Simulation summary

Within PBE0, Ca₂AlNO₂ [Cmc2₁, #36] is found to have a calculated minimum direct band gap of 4.310 eV.
InCdF₃ [Pm-3m, #221] was studied in evGW@r2SCAN, where its calculated minimum direct band gap equals 6.289 eV.
CdZn₅Se₆ [P3m1, #156] was studied in GLLB-SC, where its calculated minimum direct band gap equals 1.809 eV. In experiments on CdZn5Se6 (alloy, F-43m), the band gap is 2.43 eV (295 K, free-exciton photoluminescence).
Al6As5Sb [P-4m2] (at 3 GPa) was studied in DFT-r2SCAN, where its calculated minimum direct band gap equals 1.344 eV.
ordered Ga₀.₆₂₅Sc₀.₃₇₅N [P3m1, #156] was studied in evGW0@PBEsol, where its calculated minimum direct band gap equals 3.370 eV.
Within SCAN0, WAlO4 [C2/m] is found to have a calculated minimum direct band gap of 3.387 eV.
antifluorite Mg₂Ge was studied in DFT-HSE06, where its calculated minimum direct band gap equals 1.826 eV. As measured, Mg2Ge (Fm-3m) has a smallest direct gap of 1.6 eV (fluorite, Γ15 to Γ1 transition, from optical spectra).
Ra₂LuBiO₆ [C2/m, #12] (lattice fixed to that of Ra₂LaBiO₆) was studied in DFT-HSE06, where its calculated minimum direct band gap equals 2.328 eV.
Within DD-PBE0, Hf₂TiGeO₈ [Cmmm, #65] is found to have a calculated minimum direct band gap of 3.617 eV.
Sr₂Mg₃O₅ [Immm, #71] (under uniaxial strain of -0.8% in the [001] direction) was studied in DFT-HSE06, where its calculated minimum direct band gap equals 3.346 eV, its strain energy per atom equals 0.516 meV per atom and its stress along the uniaxial loading direction (positive for tension) equals -1.620 GPa.
Within DFT-HSE06, RbNaZnS₂ [C2/c, #15] is found to have a calculated minimum direct band gap of 3.410 eV and a hole effective mass m_h* harmonically averaged over directions of 0.979 m_0.
KCuCl2 [R-3m] (-1% biaxial strain in the (0001) plane) was studied in DFT-r2SCAN, where its calculated minimum direct band gap equals 3.544 eV.
Within DFT-HSE06, Sc2Hf2O7 [Fd-3m] is found to have a calculated minimum direct band gap of 3.675 eV.
Within HLE17, AlInO2 [I4mm] (+2% uniaxial strain along [110]) is found to have a calculated minimum direct band gap of 2.716 eV.
pyrite-type PtN₂ (under uniaxial strain of +1.5% in the [001] direction) was studied in DFT-HSE06, where its calculated minimum direct band gap equals 2.493 eV.
ordered Ga₀.₅In₀.₅S [R3m, #160] was studied in DFT-HSE06, where its calculated minimum direct band gap equals 1.816 eV.